DFT results

Compound, Space group, System, Method, Remark, Result, experimental value
tetragonal pentatungsten trisilicide, #140, ε_biax = -0.8% in the (110) plane, r2SCAN, -, density of states within about 0.4 eV of the Fermi energy 0.518 states/eV per atom; strain-induced change in total energy 3.101 meV atom⁻¹; avg. in-plane stress (+ = tension) -4.456 GPa, -
trigonal W3TaS5Te3, #156, -, rMS-RPBEl, -, density of states within about 0.4 eV of the Fermi energy 0.223 states/eV per atom, -
monoclinic ZnAu6Sc, #12, atomic ordering with C2/m symmetry, HSE12s, -, density of states within about 0.4 eV of the Fermi energy 0.333 states/eV per atom, -
tetragonal CuPtO4, #109, -, HSE06, -, density of states within about 0.4 eV of the Fermi energy 0.096 states/eV per atom; DOS spin polarization near E_F -97.11 %; maximum atom-resolved spin moment 1.138 μ_B, -
Al6Te7Se, Pm, at 2 GPa, BEEF-vdW, "doubtful: the average over energy may be far from the value at the Fermi level itself, and can even change the other way", density of states within about 0.4 eV of the Fermi energy 0.199 states/eV per atom, -
monoclinic Cu3ZnMg2Sr2Si4, #8, -, PBEsol, -, density of states within about 0.4 eV of the Fermi energy 0.384 states/eV per atom; polycrystalline shear modulus in the Voigt-Reuss-Hill approximation 49.33 GPa; Hill Young's modulus E_H 120.7 GPa; ν_H 0.224; polycrystalline longitudinal elastic wave velocity v_l 5.543 km s⁻¹; transverse sound velocity v_t of the polycrystalline aggregate 3.308 km s⁻¹, -
triclinic Mo2VZrN4, #2, -, r2SCAN, "doubtful: the cells may differ in a second way, such as a distortion that only some of them made, so their differences needn't come from the stated change", density of states within about 0.4 eV of the Fermi energy 0.364 states/eV per atom; energy per atom referenced to the P2/m-ordered phase with 44% unlike pairs -20.28 meV atom⁻¹, -
tetragonal Ga3U, #123, -, LDA, not the ground state, density of states within about 0.4 eV of the Fermi energy 1.747 states/eV per atom; maximum atom-resolved spin moment 0.938 μ_B, "Ga3U (AuCu3 type, Pm-3m): ordered moment = 0.8 μB (for U, neutron diffraction or Mössbauer)"
monoclinic WNbS2Se2, #6, ε_biax = -0.8% in the (001) plane, LDA, -, density of states within about 0.4 eV of the Fermi energy 0.390 states/eV per atom, -
tetragonal Ca4Zn2N2BiSb, #139, -, HSE06, -, density of states within about 0.4 eV of the Fermi energy 0.083 states/eV per atom, -
FeCo3Pd, P1, Cm order, HSE12, -, density of states within about 0.4 eV of the Fermi energy 0.229 states/eV per atom; DOS spin polarization near E_F -17.08 %; maximum atom-resolved spin moment 3.401 μ_B, -
trigonal Pt3SnTe8, #164, ε_biax = -1% in the (0001) plane, SG4, -, density of states within about 0.4 eV of the Fermi energy 0.417 states/eV per atom, -
tetragonal Al2Co3Si, #123, magnetic moments reversed on every other (100) plane, PBEsol+SOC, -, density of states within about 0.4 eV of the Fermi energy 0.600 states/eV per atom; maximum atom-resolved spin moment 0.000 μ_B; ΔE vs. the FM-initialized calculation 10.45 meV per Co atom, -
orthorhombic Al5NbTi6, #65, ε_biax = +2.4% in the (010) plane, HSE06, -, density of states within about 0.4 eV of the Fermi energy 0.567 states/eV per atom; strain-induced change in total energy 14.29 meV atom⁻¹; avg. in-plane stress (+ = tension) 5.562 GPa, -
tetragonal iron(II) oxide, #139, keeping the FeN lattice, rMS-RPBEl, -, density of states within about 0.4 eV of the Fermi energy 1.113 states/eV per atom; maximum atom-resolved spin moment 3.492 μ_B, "FeO (Fm-3m): ordered moment = 4.03 μB (for Fe, for the composition Fe₀.₉₉O, at 8 K, by neutron diffraction, on a powder)"
rhombohedral Cr4V3, #148, at 7.5 GPa, optB88-vdW, -, density of states within about 0.4 eV of the Fermi energy 0.820 states/eV per atom, -
Co8TiMn3Ga4, Pm-3m, -, LDA, -, density of states within about 0.4 eV of the Fermi energy 0.640 states/eV per atom; DOS spin polarization near E_F 56.14 %; maximum atom-resolved spin moment 2.681 μ_B, -
trigonal VHfSe2Te2, #156, -, MGGAC, -, density of states within about 0.4 eV of the Fermi energy 0.356 states/eV per atom; DOS spin polarization near E_F 55.07 %; maximum atom-resolved spin moment 1.673 μ_B, -
Ag3PtCu2Al10, Amm2, -, TM, -, density of states within about 0.4 eV of the Fermi energy 0.365 states/eV per atom, -
Nb4GaS8, F-43m, -, TM, -, density of states within about 0.4 eV of the Fermi energy 0.502 states/eV per atom, -
orthorhombic BiSnIn, #62, ε_biax = +0.5% in the (010) plane, r2SCAN, -, density of states within about 0.4 eV of the Fermi energy 0.516 states/eV per atom, -
tetragonal Mo2W2TiTa, #139, -, r2SCAN, -, density of states within about 0.4 eV of the Fermi energy 0.782 states/eV per atom, -
trigonal ordered PtS0.2Se1.6Te0.2, #156, ε_biax = +2% in the (0001) plane, MN12-SX, -, density of states within about 0.4 eV of the Fermi energy 0.225 states/eV per atom, -
tetragonal Bi3Ag4Mg4Sb, #107, -, HISS, -, density of states within about 0.4 eV of the Fermi energy 0.129 states/eV per atom, -